Computed values

ordered In0.5Ga0.5S (space group #187) by SevenNet-0 (machine-learned potential) (remark: doubtful: it includes the strain energy of another functional's geometry) → formation enthalpy -0.56 eV atom⁻¹
α-ZrNI (space group Pmmn) by PBE0@PBE → calculated Eg 3.12 eV
Fe1 Ni2 Se4 (space group #227) by WC (remark: doubtful: it includes the strain energy of another functional's geometry) → formation enthalpy -0.30 eV atom⁻¹
Al1 C2 W3 (space group #194), -1.6% uniaxial strain along [0001] by DFT-LDA → density of electronic states g(E) within roughly 0.4 eV on either side of the Fermi level 0.640 states/eV per atom
Cs1 H2 O4 Sb1 (space group #4) by GGA-PBE → CBM effective mass 0.63 m_0
S1 Ti1 (space group #187) by GGA-PBEsol → a-axis length 3.222 angstrom, unit-cell parameter c 3.186 angstrom, crystal density 4.635 g/cm3, average nearest-neighbor distance 2.449 angstrom, minimum first-shell coordination distance d_min of S 2.449 angstrom, longest S–X distance (X = first-shell neighbor) 2.449 angstrom; vs experimental value: a = 3.287, c = 3.21 Å (powder); S1 Ti1 (P63/mmc): density = 4.57 g/cm³ (x-ray)
ordered Ba0.5Sr0.5HfO3 (space group #44) by BLYP → CBM effective mass 0.62 m_0
SnReSe4 (space group P2/m) by r²SCAN (remark: doubtful) → magnetic moment 0.23 μB per atom
Nb5 Si3 (space group #193), at 8 GPa by GGA-PBE → a-axis length 7.469 angstrom, unit-cell parameter c 5.198 angstrom, crystal density 7.257 g/cm3, average nearest-neighbor distance 2.583 angstrom, minimum first-shell coordination distance d_min of Nb 2.577 angstrom, longest Nb–X distance (X = first-shell neighbor) 3.213 angstrom; vs experimental value: Nb5 Si3 (D8_8, P63/mcm) at ambient pressure: a = 7.52, c = 5.238 Å; Nb5 Si3 (hexagonal, P63/mcm) at ambient pressure: density = 7.05 g/cm³ (stabilized by carbon, nitrogen and boron)
ordered Sn0.25Ge0.25Si0.5O2 (space group #71) by rigid-ion Morse (force field) (remark: without LO-TO splitting) → highest phonon wavenumber at q = 0 (without LO–TO splitting) 1022 cm⁻¹
S8 Sn1 Ti3 (space group #81) by GGA-PBEsol → CBM effective mass 1.68 m_0
O5 Ta2 (space group #139), at 6 GPa by GGA-PBE → relative volume change -4.006 %